Computed values

1. δ′-dititanium nitride, -1.5% isotropic strain within the (100) plane: PBEsol atomic volume 12.1 Å3/atom; vs measured: unstrained Ti2N (I41/amd): volume = 12.58 Å³/atom (diffraction)
2. NbP (I41md), -2.4% biaxial strain in the (100) plane, other dimensions held: PBEsol ⟨d_NN⟩ 2.478 angstrom, shortest Nb–neighbor distance in the first coordination shell 2.471 angstrom, longest center-to-vertex distance in the Nb coordination polyhedron 2.487 angstrom
3. YSc (P6̄m2, hexagonal), under uniaxial strain of -0.75% in the [0001] direction: PBEsol average Poisson strain 0.154 %
4. high quartz (silicon dioxide), +3% biaxial strain in (112̄0), no Poisson relaxation: BKS (force field) total energy per atom referenced to zero strain 29.11 meV atom⁻¹, direction-averaged in-plane stress σ_ip (positive for tension) 10.73 GPa
5. rock-salt indium(III) nitride (Fm3̄m, cubic), +0.8% isotropic strain within the (001) plane: RPBE total energy per atom referenced to zero strain 1.358 meV atom⁻¹, direction-averaged in-plane stress σ_ip (positive for tension) 1.758 GPa
6. Ni₂In₃ (P3̄m1, trigonal), under 9 GPa pressure: PBEsol DOS within ~0.2 eV of E_F 0.304 states/eV per atom, free-carrier plasma energy averaged over all directions 5.459 eV, unscreened plasma energy in the basal plane 5.835 eV, c-axis unscreened plasma energy 4.615 eV, (ρλ)_avg over directions 13.25 10⁻¹⁶ Ω m², basal-plane ρλ 11.83 10⁻¹⁶ Ω m²
7. Ta₃NbC₄ (Cmmm, orthorhombic): PET-OMat-S (machine-learned potential) Voigt–Reuss–Hill shear modulus 175.5 GPa, Hill Young's modulus E_H 442.7 GPa
8. TiMoN₂ (P3̄m1, trigonal): PBEsol (remark: doubtful: it includes the strain energy of another functional's geometry) ΔH_f -1.15 eV/atom
9. RbAu₃Se₂ (P3̄m1, trigonal), +1.2% isotropic strain within the (0001) plane: LDA+SOC hole effective mass m_h* harmonically averaged over directions 0.388 m₀
10. HfZr₃O₈ (Amm2, orthorhombic), -2% isotropic strain within the (001) plane: HSE06@PBE computed minimum direct band gap 6.408 eV
11. SnGe₃ (P3m1, trigonal), -0.8% isotropic strain within the (0001) plane: PBEsol atomic volume 25.4 Å3/atom
12. Ta4NbW3C4 (Pm): MACE-MPA-0 (machine-learned potential) ΔH_f -0.41 eV/atom
13. PtAl (P4/mmm), on the lattice of PtFe: PBE DOS within ~0.4 eV of E_F 0.278 states/eV per atom
14. BaMnPbSb (Imm2, orthorhombic): vdW-DF-cx net magnetization 0.01 Bohr magnetons per atom
15. InGaSe₂ (R3m, rhombohedral): r²SCAN+D3(BJ) (remark: doubtful: it includes the strain energy of another functional's geometry) ΔH_f -0.65 eV/atom
16. Ga₂AlN₃ (P3m1, trigonal): PET-OMAD-S (machine-learned potential) atomic volume 11.1 Å3/atom
17. BeAu4O6 (R-3m): PBE density 8.848 g/cc, ⟨d_NN⟩ 1.987 angstrom, length of lattice vector a 6.821 angstrom, average first-shell bond length around the Au site 2.216 angstrom
18. RuPtInSb (Cm, monoclinic), -1.2% isotropic strain within the (001) plane: PBE DOS within ~0.2 eV of E_F 0.482 states/eV per atom, total energy per atom referenced to zero strain 4.096 meV atom⁻¹, direction-averaged in-plane stress σ_ip (positive for tension) -2.809 GPa
19. Mg₃S₂Se (P3m1, trigonal): r²SCAN lowest zone-center optical phonon frequency (negative if imaginary) 59.75 cm-1
20. SnSi₃O₈ (P2/m, monoclinic), under uniaxial strain of -0.75% in the [001] direction: PBEsol atomic volume 8.9 Å3/atom
21. In₂SbI (P6₃mc, hexagonal), +2% biaxial strain in (0001), no Poisson relaxation: LDA computed bandgap energy 0.63 eV
22. L12 NbRh₃: MACE-MPA-0 (machine-learned potential) lowest zone-center optical phonon frequency (negative if imaginary) 122.8 cm-1
23. MoFe₂Al (I4/mmm, tetragonal): r²SCAN DOS within ~0.4 eV of E_F 0.518 states/eV per atom, maximum atom-resolved spin moment 1.901 μB
24. zinc-blende SiGe, -0.75% isotropic strain within the (001) plane: GW (G0W0@PBE) computed minimum direct band gap 2.540 eV